Computed values

formula  symmetry  theory  bulk modulus K [GPa]  expt.
orthorhombic ordered Ge0.9Si0.1  Cmcm  r2SCAN  70  -
TiNi11Be8  P4/mmm  r2SCAN  202  -
tetragonal AsGeIn2  P-4m2  r2SCAN  50  -
rhombohedral Cu3Ga2Zn  R3m  r2SCAN  112  -
orthorhombic scandium monocarbide (ScC)  Pmmn  PBEsol  159  -
rhombohedral InN2Y  R-3m  r2SCAN  175  -
orthorhombic Al4Pt  Cmmm  r2SCAN  116  -
monoclinic CuLi2O3  C2/m  r2SCAN  115  -
monoclinic Cs2Mo3O12Ti  C2  r2SCAN  16  -
monoclinic Pt2S6Si  C2/m  r2SCAN+rVV10  48  -
monoclinic Cs4O7Rb2Ti2  P21/c  r2SCAN  34  -
tetragonal AgAlAs4Si2  I-42m  r2SCAN  75  -
quartz-type BPO4  P3121  r2SCAN+rVV10  101  BPO4 (I-4): bulk modulus = 56 GPa (powder, high-pressure X-ray diffraction)
hexagonal copper antimony ditelluride (CuSbTe2)  P63mc  r2SCAN  54  -
monoclinic ordered Ga0.6Al1.4Se3  Cc  r2SCAN  33  -
triclinic Ge2NiO7Ti  P1  r2SCAN+U  112  -
hexagonal AlC2V3  P63/mmc  r2SCAN  211  -
orthorhombic Ba4FGe4H5Pd2Rh2Sr  Imm2  PBEsol  54  -
rhombohedral B2MgO6Si  R-3  r2SCAN+U  179  -
orthorhombic potassium metavanadate (KVO3)  Pbcm  r2SCAN+U  32  bulk modulus = 84.7 GPa (single crystal, linear P-V fit, diamond-anvil single-crystal XRD)
orthorhombic O12PbSn5  Cmmm  r2SCAN+rVV10  201  -
KAl2GeAs  P21/c  r2SCAN+rVV10  45  -
tetragonal Al3Ge2MnOs2  P4/mmm  r2SCAN  156  -
tetragonal BaGaZn3  I4mm  r2SCAN  50  -